DFT results

formula & space group & system & functional & remark & result & expt. \\
\hline
Cd2ZnS2Se & I-4m2 & +1% (001) biaxial strain & DFT (LDA) & - & mean atomic volume 23.4 Å3/atom & - \\
ScGaO3 & P63/mmc & +1% (0001) biaxial strain & PET-OMat-S (machine-learned potential) & - & mean atomic volume 11.5 Å3/atom & - \\
molybdenum(IV) sulfide & - & nanosheet & rSCAN & - & electron affinity 4.45 eV & - \\
caesium silver bismuth chloride & P4/mmm & at p = 6 GPa & DFT (LDA) & - & N(E) within ~0.2 eV of EF 0.111 states/eV per atom & - \\
4H-carborundum & - & at p = 4 GPa & DFT-r2SCAN & - & calculated direct band gap 3.805 eV & SiC (3C, F-43m) at ambient pressure: smallest direct gap = 6.0 eV (298 K) \\
NaBaTiBiO6 & F-43m & at p = 3 GPa & DFT-PBE & - & mean atomic volume 13.4 Å3/atom & - \\
Fe2Sb & P4/nmm & - & rVV10 & not the ground state & N(E) within ~0.4 eV of EF 1.449 states/eV per atom; highest spin magnetic moment among all atomic sites 2.121 Bohr magnetons & - \\
InBSb2 & R3 & - & DFT (LDA) & - & N(E) within ~0.4 eV of EF 0.407 states/eV per atom & - \\
MgZn2O3 & P3m1 & -3% (0001) biaxial strain & HSE06@PBE & - & calculated band gap 3.09 eV & MgZn2O3 (alloy, P63mc): band gap = 3.99 eV (film, optical transmission) \\
hP12-WB2 & P63/mmc & - & LDA (VWN) & - & calculated band gap 0.00 eV & band gap = 0 eV (metallic, no gap) \\
RuFeNiAl & F-43m & +1.6% axial strain in the [111] direction & DFT (LDA) & - & N(E) within ~0.2 eV of EF 0.947 states/eV per atom; avg. Fermi velocity vF 2.169 10⁵ m/s; near-EF spin polarization -59.49 %; highest spin magnetic moment among all atomic sites 2.828 Bohr magnetons & - \\
Zn2MnAs2O9 & I4cm & - & PBE+U & - & mean atomic volume 14.9 Å3/atom & - \\
ordered CdSe0.8Te0.2 & I-4m2 & - & DFT-PBEsol & - & CBM effective mass 0.04 m₀ & - \\
WSnTe4 & P3m1 & - & DFT-r2SCAN & doubtful: it includes the strain energy of another functional's geometry & ΔEf 0.13 eV per atom & - \\
Sb3B5N8 & Pmm2 & - & DFT (LDA) & doubtful: it includes the strain energy of another functional's geometry & ΔEf -0.10 eV per atom & - \\
HfTiIr2Si4 & Pm & -3% uniaxial strain along [010] & PET-MAD-S 1.6 (machine-learned potential) & - & energy difference ΔE with respect to the unstrained lattice 2.841 meV/atom; stress along the uniaxial loading direction (positive for tension) -2.057 GPa & - \\
BaSr2Cr3O9 & P1 & - & PBE+U & - & magnetization M 0.40 μB/atom & - \\
fcc gold & - & -0.75% (001) biaxial strain & PET-OMat-S (machine-learned potential) & - & mean atomic volume 17.9 Å3/atom & unstrained Au (Fm-3m): volume = 16.96 Å³/atom (diffraction) \\
NaCuTe & P4/nmm & - & DFT-PBEsol & - & calculated direct band gap 0.650 eV & - \\
Fe2Ru3Ni3 & Pmmm & -1.2% uniaxial strain along [010] & DFT-PBEsol & - & length of lattice vector a 3.584 Å; b lattice parameter 3.572 Å; lattice parameter c 7.315 Å; crystallographic density Dx 10.48 g cm⁻³; average nearest-neighbor distance ⟨dNN⟩ 2.530 Å; shortest Ni–X distance (X in the first shell) 2.530 Å & - \\
zincblende gallium bismide & - & +1.6% axial strain in the [001] direction & MS2 & - & calculated band gap 0.00 eV & - \\
Cd3SSe2 & R3 & +3% (0001) biaxial strain & PBEsol+D3 & - & calculated band gap 0.52 eV & - \\
MnCoSb4 & P2/m & - & DFT-PBE & doubtful & mean atomic volume 22.3 Å3/atom & - \\
CoNiGe & P3m1 & - & DFT-PBEsol & - & mean atomic volume 11.2 Å3/atom & - \\